Calculated properties

GGA-PBE gives VCoSi (F-43m) a calculated smallest direct gap of 1.058 eV.
MS2 predicts that ZrGeO4 (I41/a) has a calculated smallest direct gap of 4.456 eV.
PBE+D3(BJ) predicts that Sb₂SeTe₂ (R3̄m, rhombohedral) has a calculated smallest direct gap of 0.188 eV. Measurements on Sb2SeTe2 (alloy, R-3m) find a band gap of 0.24 eV (300 K, infrared transmission).
LDA (VWN) gives r-BN (R3m, rhombohedral) a calculated smallest direct gap of 4.531 eV. In the lab, BN (hexagonal (layered), P63/mmc) shows a smallest direct gap of 6.42 eV (film, 300 K, photocurrent excitation spectroscopy).
GGA-PBE predicts that the ordered AlP₀.₂₅As₀.₅Sb₀.₂₅(112̄0) surface (P3m1, trigonal) (8.2 Å slab) has a calculated smallest direct gap of 1.358 eV.
HSE06@PBE gives the (0001) surface of lonsdaleite (C) (18.7 Å thick hydrogen-passivated film) a calculated smallest direct gap of 2.896 eV. Experimentally, bulk C (Fd-3m) has a smallest direct gap of 7.3 eV (ultraviolet reflectance with Kramers-Kronig analysis).
HSE06@PBE predicts that HgTe (P3221) has a calculated smallest direct gap of 1.323 eV. In experiments on HgTe (zincblende, F-43m), the band gap is 0.0 eV (298 K, zero-gap, direct).
HSE06@PBE gives 4H-SiC (P63mc) a calculated smallest direct gap of 4.424 eV. Experiment gives SiC (cubic, F-43m) a smallest direct gap of 6.0 eV (300 K).
PBE0@PBE predicts that ordered In₀.₅Al₀.₅N (I4̄2d, tetragonal) has a calculated smallest direct gap of 2.972 eV. In the lab, In0.5Al0.5N (alloy, wurtzite, P63mc) shows an optical gap of 2.56 eV (film, sputtered on sapphire, degenerate n-type 10^20-10^21 cm-3, Burstein-Moss shifted).
HSE06@PBE gives a sheet of orthorhombic GeS (Pnma) (1 layer) a calculated smallest direct gap of 2.437 eV. Experiment gives bulk GeS (Pnma) a smallest direct gap of 1.7 eV (single crystal, 20 K, photoreflectance).
LDA gives the Cs₃HF₂(001) surface (Immm, orthorhombic) (19.2 Å slab) (remark: doubtful) a calculated smallest direct gap of 2.788 eV.
PBE+D3(BJ) predicts that a nanosheet of Sb₂SSeTe (R3m, rhombohedral) (2-layer slab) has a calculated smallest direct gap of 0.429 eV.
GGA-PBE gives CsCl-type KI a calculated smallest direct gap of 3.618 eV. When KI (Fm-3m) is measured, the band gap is 6.3 eV.
HSE06@PBE gives MoSeTe (P3̄m1, trigonal) a calculated smallest direct gap of 1.819 eV.
HSE06 predicts that the (001) surface of galena (PbS) (Fm3̄m, cubic) (14.8 Å slab) has a calculated smallest direct gap of 1.247 eV. Experiment gives bulk PbS (rocksalt, Fm-3m) a smallest direct gap of 0.41 eV (300 K, direct).
GGA-PBE predicts that the (100) surface of PbGeSSe (Pmn21) (8.0 Å film) has a calculated smallest direct gap of 0.964 eV.
GGA-PBEsol gives LiNbO₃ (C2/c, monoclinic) a calculated smallest direct gap of 3.667 eV. Experimentally, LiNbO3 (R3c) has a smallest direct gap of 3.8 eV (single crystal, optical absorption).
r²SCAN predicts that the ZnGeN₂(010) surface (P2₁/c, monoclinic) (6.4 Å slab) has a calculated smallest direct gap of 1.851 eV. In the lab, bulk ZnGeN2 (Pna21) shows a band gap of 3.2 eV.
PBE+D3 gives paraguanajuatite (Bi₂Se₃) (remark: doubtful: the gap is so narrow that the bands may be crossed or inverted) a calculated smallest direct gap of 0.142 eV. In experiments on it, the band gap is 0.27 eV (tetradymite, 298 K).
PBE0@PBE predicts that the Cd₂ZnSeTe₂(010) surface (Imm2, orthorhombic) (8.8 Å slab) has a calculated smallest direct gap of 2.577 eV.
HSE06@PBE predicts that the (0001) surface of low quartz (SiO₂) (7.3 Å slab) has a calculated smallest direct gap of 5.556 eV. Experimentally, bulk SiO2 (P42/mnm) has an optical gap of 8.75 eV (single crystal, 290 K, optical absorption threshold).
HSE06 gives the (100) surface of rutile (TiO₂) (11.5 Å slab) a calculated smallest direct gap of 3.657 eV. Measurements on bulk TiO2 (rutile, P42/mnm) find a smallest direct gap of 3.2 eV.
HSE06@PBE gives the BaCdSbF(100) surface (P4/nmm, tetragonal) (9.1 Å slab) a calculated smallest direct gap of 1.297 eV.
GLLB-SC gives a nanosheet of ZnSnS₂ (R3m, rhombohedral) (layer number N = 1) a calculated smallest direct gap of 3.285 eV.
HSE06@PBE gives the B4 ZnO(101̄0) surface (5.7 Å slab) a calculated smallest direct gap of 2.959 eV. Experimentally, bulk ZnO (P63mc) has a band gap of 3.4 eV.
HSE06@PBE predicts that MgZn2S3 (Cc) has a calculated smallest direct gap of 3.875 eV.
GLLB-SC gives the (010) surface of SnSi5 (Imm2) (5.9 Å film, hydrogen-capped) a calculated smallest direct gap of 1.861 eV.
GGA-PBE predicts that the (100) surface of Sr2MgWO6 (I4/m) (11.3 Å film) has a calculated smallest direct gap of 2.117 eV. As measured, bulk Sr2MgWO6 (I4/m) has an optical gap of 3.6 eV (at room temperature, from the onset of optical absorption).
GGA-PBE gives the CsI₃(001) surface (Pnma, orthorhombic) (10.5 Å slab) a calculated smallest direct gap of 1.925 eV. As measured, bulk CsI3 (Pnma) has a band gap of 1.79 eV (single crystal).
HSE06@PBE predicts that the ordered Ga₀.₆Al₀.₄P₀.₄As₀.₆(100) surface (Imm2, orthorhombic) (6.0 Å slab) has a calculated smallest direct gap of 1.259 eV.
HSE06@PBE predicts that the Ca₂PbO₄(010) surface (Pbam, orthorhombic) (9.7 Å slab) has a calculated smallest direct gap of 3.186 eV.
PBE0@PBE predicts that the SiGe₂N₄(010) surface (P2₁/m, monoclinic) (6.0 Å slab) has a calculated smallest direct gap of 3.339 eV.